Simulation summary

formula & space group & experiment & functional & atomic volume [Å³/atom] \\
\hline
Ta2PdS6 & C2/m & volume = 19.25 Å³/atom (diffraction) & optB86b-vdW & 19.4 \\
LiMnBr$_3$ (lithium manganese bromide) & R-3, rhombohedral & - & r2SCAN+U & 24.9 \\
MgHgCd & Amm2 & - & DFT-r2SCAN & 21.1 \\
TlSe-type InGaTe2 & I4/mcm & - & r2SCAN+rVV10 & 29.8 \\